compound	space group	system	expt.	functional	remark	result
Sr<sub>3</sub>Al<sub>3</sub>Ge<sub>2</sub>TaO<sub>14</sub>	P321	-	-	SevenNet-0+D3(BJ) (machine-learned potential)	-	C44 54.04 GPa; ν<sub>H</sub> 0.296; longitudinal sound velocity v<sub>l</sub> (polycrystalline) 5.688 km s⁻¹; v<sub>t</sub> (polycrystal) 3.064 km s⁻¹; elastic-constant Debye temperature T<sub>D</sub> 430.0 K
Ir<sub>2</sub>SrB<sub>2</sub>	Fddd	-	volume = 15.19 Å³/atom (diffraction)	PET-OMAD-S (machine-learned potential)	-	V/N 15.0 Å3/atom
Ag2AuTe2	#12	-	-	mBEEF	-	D(E) averaged from about 0.2 eV below to about 0.2 eV above E<sub>F</sub> 0.254 states/eV per atom
CdMgSn<sub>2</sub>Pb<sub>2</sub>Se<sub>6</sub>	C2	-	-	revTPSS	doubtful: it includes the strain energy of another functional's geometry	formation energy per atom -0.64 eV/atom
Pb5BeS3Se3	P3m1	-	-	PET-MAD-S 1.6 (machine-learned potential)	-	formation energy per atom -0.52 eV/atom
PtIr2NiGe4	Pm	-	-	r2SCAN+rVV10	doubtful: it includes the strain energy of another functional's geometry	formation energy per atom -0.40 eV/atom
CrMn	P4/nmm	-	-	LDA	doubtful: it includes the strain energy of another functional's geometry	formation energy per atom 0.04 eV/atom
Si<sub>2</sub>S<sub>3</sub>Se	P-1	P-1 order with 0% unlike pairs	-	r2SCAN+D4	doubtful: it includes the strain energy of another functional's geometry	formation energy per atom -0.73 eV/atom
CsCl-type CoTi	-	-	-	PBEsol	-	D(E) averaged from about 0.2 eV below to about 0.2 eV above E<sub>F</sub> 1.181 states/eV per atom; mean magnitude of the group velocity on the Fermi surface 3.217 10⁵ m/s; spin polarization around the Fermi energy 7.10 %; largest atomic spin magnetic moment 0.693 Bohr magnetons
Li<sub>2</sub>HSbS<sub>4</sub>	P1	-	-	LDA	doubtful	direction-averaged hole mass m<sub>h</sub> (harmonic mean) 1.501 m_e
PbSnCu<sub>8</sub>Pt<sub>6</sub>	P-1	-1.5% biaxial strain in the (001) plane	-	PBEsol	-	V/N 13.9 Å3/atom
Hg<sub>5</sub>S<sub>2</sub>Te<sub>3</sub>	I-4m2	-	-	Stillinger-Weber (force field)	-	C44 20.93 GPa; ν<sub>H</sub> 0.352; longitudinal sound velocity v<sub>l</sub> (polycrystalline) 2.983 km s⁻¹; v<sub>t</sub> (polycrystal) 1.425 km s⁻¹; elastic-constant Debye temperature T<sub>D</sub> 153.6 K
Nb<sub>2</sub>Ti<sub>4</sub>W<sub>2</sub>Ta	C2/m	-	-	N12	-	calculated bandgap 0.00 eV
TiTa4Mn5	P4/mmm	-	-	PET-OMat-S (machine-learned potential)	-	V/N 14.1 Å3/atom
InS	I4/mmm	at 1 GPa	InS (Pnnm) at ambient pressure: volume = 23.29 Å³/atom (diffraction)	HSE06	-	V/N 21.9 Å3/atom
BiSe<sub>2</sub>	P-1	at 2 GPa	-	rVV10	-	longest Bi–X distance (X = first-shell neighbor) 3.379 Å; (V − V<sub>0</sub>)/V<sub>0</sub> -7.162 %
PtCe	Cmcm	+1.2% uniaxial strain along [100]	-	PBEsol	-	net magnetization 0.20 μ_B/atom
willemite-type Zn<sub>2</sub>GeO<sub>4</sub>	-	-3% uniaxial strain along [0001], other dimensions held	unstrained Zn2GeO4 (R-3): highest zone-centre phonon = 802 cm⁻¹ (micro-Raman)	HSE06	without LO-TO splitting	ω<sub>max</sub>(Γ) 834 cm^-1
Mn<sub>2</sub>HfSr<sub>3</sub>O<sub>9</sub>	P-3m1	-	-	PBEsol	doubtful	electron effective mass 0.58 m_e
Ti3Rh6MnFe2	C2/m	-	-	PBEsol	not the ground state	net magnetization 0.65 μ_B/atom
RbKNaSb	P63mc	-	-	PBEsol	-	strong-absorption onset (α = 10 μm⁻¹) 1.664 eV; reflectance at 589 nm 38.63 %; n(589 nm) 2.927; 589 nm extinction coefficient 1.912; n(193 nm) 0.871; 193 nm extinction coefficient 0.878
ZrTe5	Cmcm	+1.5% uniaxial strain along [001]	unstrained ZrTe5 (orthorhombic Cmcm): band gap = 0.01 eV (single crystal, 2 K, magneto-optical transmission)	revPBE0	-	calculated bandgap 0.53 eV
Al<sub>2</sub>GaSc<sub>2</sub>N<sub>5</sub>	I-4m2	-	-	mBJ	-	calculated bandgap 3.23 eV
Al<sub>6</sub>Pt<sub>3</sub>Ni<sub>2</sub>Co	Pm	-	-	MACE-MPA-0 (machine-learned potential)	-	incompressibility 186 GPa